Calculated properties

AgScB4S8 [C2]; r²SCAN; volume: 16.8 Å^3/atom
VMnNi2Sb2 [P-4m2]; r2SCAN+rVV10; volume: 16.7 Å^3/atom
Dy2NiO4 [Pbam]; r2SCAN+U; volume: 12.1 Å^3/atom
SrAl2O4 [Pnma]; r²SCAN; volume: 10.2 Å^3/atom [expt.: SrAl2O4 (P21): volume = 13.71 Å³/atom (diffraction)]
TlCo2SbO6 [P-6c2], nonmagnetic calculation; r²SCAN; volume: 14.7 Å^3/atom
CsI·2H2O [P4mm]; r2SCAN+rVV10; volume: 19.1 Å^3/atom
potassium chromite [R3m]; PBE; volume: 12.3 Å^3/atom [expt.: KCrO2 (R-3m): volume = 11.97 Å³/atom (diffraction)]
BiSbTeSe2 [R3m]; r2SCAN+D3; volume: 29.9 Å^3/atom